{"compound": "HgMgS₂", "space_group": "R3m, No. 160", "method": "DFT-PBE", "computed E_gap [eV]": 0.73}
{"compound": "AlWN₂", "space_group": "P3m1, No. 156", "system": "biaxial ε_∥ = +1.5%, (0001) plane", "method": "DFT-PBE", "computed E_gap [eV]": 0.00}
{"compound": "AlBN₂", "space_group": "Pmma, No. 51", "system": "at 1.5 GPa", "method": "HSE06@PBE", "computed E_gap [eV]": 3.48}
{"compound": "K2PtCl6-type MoRb₂Cl₆", "method": "DFT-HSE06", "computed E_gap [eV]": 0.00}
{"compound": "W3Mn", "space_group": "R-3m", "system": "on the lattice of W3Re", "method": "DFT-PBEsol", "computed E_gap [eV]": 0.00}
{"compound": "cubic ZrO₂", "space_group": "Fm3̄m, No. 225", "system": "at 6 GPa", "method": "PBE0", "computed E_gap [eV]": 5.82, "observed": "ZrO2 (cubic fluorite, Fm-3m) at ambient pressure: band gap 5.8 eV (indirect)"}
{"compound": "rock salt SrTe", "method": "r²SCAN+D3(BJ)", "computed E_gap [eV]": 2.10, "observed": "smallest direct gap 3.6 eV (optical spectroscopy)"}
{"compound": "WZr₂HfF₁₂", "space_group": "R3̄m, No. 166", "method": "DFT-HSE06", "computed E_gap [eV]": 0.00}